Simulation summary

r²SCAN gives Pb7 Si3 (R3m, no. 160) (remark: doubtful: it includes the strain energy of another functional's geometry) a formation energy from the elements of 0.39 eV atom⁻¹.
GGA-PBEsol gives a 2D sheet of Hf2 Se8 Ta1 Zr1 (+1% uniaxial strain in its plane, at right angles to a shortest lattice vector) a lattice parameter a of 3.628 angstrom, a cell parameter along the b axis of 12.74 angstrom, an average distance from each atom to its closest neighbor of 2.624 angstrom, a vertical distance between the top and bottom atoms of 3.223 angstrom, a shortest Ta–neighbor distance in the first coordination shell of 2.593 angstrom and a maximum first-shell bond length around tantalum of 2.601 angstrom.
GGA-PBEsol predicts that H2 Mg1 O5 S1 (C2/c, no. 15) has an average volume per atom of 9.9 Å³/atom. Experiment gives it a volume of 9.85 Å³/atom (193 K, diffraction).
r²SCAN predicts that cinnabar-type HgSe (P3221) has a Voigt–Reuss–Hill shear modulus of 10.68 GPa, an E$_{Hill}$ of 26.26 GPa, a C$_{11}$ of 27.61 GPa, a C$_{12}$ of 5.71 GPa and a C$_{13}$ of 10.94 GPa. When HgSe (F-43m) is measured, the shear modulus is 14.8 GPa (isotropic average of measured elastic constants).
SevenNet-0+D3(BJ) (machine-learned potential) gives Mo1 Se1 Te1 (P$\bar{6}$m2, no. 187) (-2.25% biaxial strain in the (0001) plane) (remark: without LO-TO splitting) a highest-frequency Γ mode without LO–TO splitting of 348 cm-1.
GFN1-xTB (tight binding) predicts that In6P3As2Sb (P-4m2) (remark: without LO-TO splitting) has a highest-frequency Γ mode without LO–TO splitting of 338 cm-1.
GGA-PBEsol gives Pd1 Zn3 (P$\bar{6}$m2, no. 187) a calculated E$_{gap}$ of 0.00 eV.
rev-vdW-DF2 gives C5 Ge1 Si4 Sn2 (P3m1, no. 156) an average volume per atom of 13.9 Å³/atom.
SevenNet-0 (machine-learned potential) predicts that Co1 Ni1 Pt2 Si4 (Pm, no. 6) has a bulk modulus K of 171 GPa.
r²SCAN gives VRhCd2 (Fm-3m) (remark: doubtful) a mean density of states in a window of roughly ±0.2 eV centred on E$_F$ of 1.274 states/eV per atom and a mean Fermi velocity ⟨v$_F$⟩ of 1.299 10⁵ m/s.
MACE-MPA-0 (machine-learned potential) gives O3 W1 (Pm$\bar{3}$m, no. 221) (-1% uniaxial strain along [110]) (remark: without LO-TO splitting) a highest-frequency Γ mode without LO–TO splitting of 592 cm-1.
r²SCAN predicts that rock-salt GeC (Fm$\bar{3}$m, no. 225) (+3% biaxial strain in the (001) plane) has a frequency of the lowest Γ-point optical mode (negative values denote imaginary frequencies) of -232.2 cm-1.